At the PBEsol level, KAuCl4 [P21/c] shows a unit-cell edge length a of 8.797 angstrom, a b-axis lattice constant of 6.346 angstrom, a unit-cell parameter c of 12.12 angstrom and an interaxial angle β in the conventional cell of 96.06 °. In the lab, KAuCl4 (P21/c) shows a = 8.619, b = 6.35, c = 12.169 Å (178 K, X-ray diffraction, on the paper's own axes).

At the EAM (force field) level, PtPd4Cu4 [#139] shows an elastic constant C44 of 76.70 GPa, a Poisson's ratio (Voigt–Reuss–Hill average) of 0.360, an aggregate compressional wave velocity VP of 4.224 km/s, a transverse sound velocity vt of the polycrystalline aggregate of 1.976 km/s and a Debye temperature derived from elastic moduli of 278.9 K.

At the r2SCAN level, the (100) TiCoGe2 surface [#129] (7.4 Å slab) shows a vacuum work function of 4.43 eV.

At the HSE06 level, Cr6AlP [#200] shows a N(E) within ~0.4 eV of EF of 0.471 states/eV per atom.

At the PBEsol level, a neutral Ti vacancy (next to 2 Au, 4 Nb and 2 Ti) in Ti5Nb2Au [I4/mmm] (32-atom cell) shows a N(E) within ~0.4 eV of EF of 1.373 states/eV per atom.

According to HSEsol+SOC, K4ThO4 [#12] has a calculated energy band gap of 2.49 eV.

According to HSE06, MnPd7 [#225] (remark: not the ground state) has a N(E) within ~0.4 eV of EF of 0.508 states/eV per atom, a spin polarisation near the Fermi level of -64.98 % and a highest spin magnetic moment among all atomic sites of 4.473 μB.

According to r2SCAN, the (11-20) TiNb3CN3 surface [#160] (6.2 Å slab) (remark: doubtful: it includes the strain energy of another functional's geometry) has an E_surf of 2.67 J/m2.

At the HSE06 level, an As dopant on a Sb site (next to 3 Al and 1 Ga) in ordered Ga0.625Al0.375Sb [#35] (1 of 16 replaced) shows a calculated largest energy gap near the Fermi level of 1.028 eV and a calculated energy of the lowest unoccupied state relative to the highest occupied state of 1.028 eV.

At the r2SCAN+rVV10 level, LiZrCoGe [#216] shows a calculated largest energy gap near the Fermi level of 1.340 eV and a calculated energy of the lowest unoccupied state relative to the highest occupied state of 1.340 eV.

According to PET-OMAD-S (machine-learned potential), Cu4Ge [#125] (remark: doubtful: it relaxed to a cell whose proportions differ from the given one's by over 8%) has a volume of 13.2 Å3/atom.

According to PBEsol, ordered SrSbO2Br0.5Cl0.5 [#6] has a calculated energy band gap of 3.27 eV.

According to r2SCAN, a (001) surface slab of IrBiO4 (thickness: approx. 7 Å, indexing: ordered cell, substitution: P for outermost Bi) (remark: doubtful: the gap is so narrow that the bands may be crossed or inverted) has a calculated Eg (direct) of 0.210 eV.

At the TM level, a neutral In vacancy (3-fold site) in IrIn3 [#63] (24-atom cell, In-rich growth conditions) (remark: doubtful: it includes the strain energy of another functional's geometry) shows an E_f of 2.04 eV.

According to r2SCAN, an Ag dopant on a Pd site (next to 8 Au and 4 Pd) in Pd3Au4Bi [#139] (1 of 15 replaced) has a N(E) within ~0.4 eV of EF of 0.392 states/eV per atom.

According to PBEsol, Na2Te2AsPO10 [#1] has a volume of 13.9 Å3/atom.

According to PBEsol, the (10-11) hexagonal Gd2O2S surface (5.9 Å slab) has a highest spin magnetic moment among all atomic sites of 6.841 μB.

At the r2SCAN+SOC level, the (110) TiTaMoAl surface [#99] (4.6 Å slab) shows a N(E) within ~0.2 eV of EF of 1.001 states/eV per atom.

According to PBEsol, the (11-20) surface of B2PSb [R3m] (8.6 Å film) has an EA of 4.81 eV.

At the vdW-DF2 level, AgCu7 [#69] shows a N(E) within ~0.4 eV of EF of 0.285 states/eV per atom.

At the r2SCAN level, AlB2-type NbB2 shows a N(E) within ~0.4 eV of EF of 0.315 states/eV per atom.

At the LDA level, the (110) CsZnInP2 surface [#12] (11.9 Å slab) shows an E_vac − E_VBM of 3.39 eV.

At the PBEsol level, the (10-10) Co4Pd surface [#164] (8.8 Å slab) shows a vacuum work function of 4.94 eV.

At the r2SCAN level, the (10-10) KYTe2 surface [#166] (5.1 Å slab) shows an E_vac − E_VBM of 4.12 eV.